[PET-OMat-S (machine-learned potential)] ordered CdS₀.₈Se₀.₂ (space group I4/mmm): lowest optical phonon at the zone centre (negative if imaginary) = 36.34 cm⁻¹
[HSE03] lead cadmium telluride (PbCdTe₂) (space group P3m1): theoretical smallest direct gap = 1.758 eV
[DFT-LDA] tungsten chloride (WCl₆) (space group Im-3m): theoretical band gap = 1.75 eV
[DFT (PBE)] RuO2 (space group P42/mnm): lattice constant a = 4.524 Å, lattice constant c = 3.122 Å, density = 6.918 g/cm³, mean distance to the nearest neighbour = 1.955 Å [lab value: a = 4.492, c = 3.106 Å (rutile, 295 K), density = 6.97 g/cm³ (tetragonal, relative density)]
[DFT (PBE)] In₄BP₅ (space group Cm), biaxial ε_∥ = +2%, (001) plane: volume = 23.4 Å³ per atom
[DFT (PBE)] lanthanum iron phosphide (LaFe₂P₂) (space group I4/mmm): density = 6.473 g/cm³, mean distance to the nearest neighbour = 2.401 Å, lattice constant a = 3.828 Å, lattice constant c = 10.95 Å, mean distance from the P site to its 4 nearest neighbours = 2.211 Å [lab value: a = 3.838, c = 11.006 Å (295 K)]
[DFT-LDA] Al₃PAs₂ (space group I-4m2): theoretical smallest direct gap = 1.789 eV
[SevenNet-0 (machine-learned potential)] In₂SiO₅ (space group Pnma): bulk modulus = 120 GPa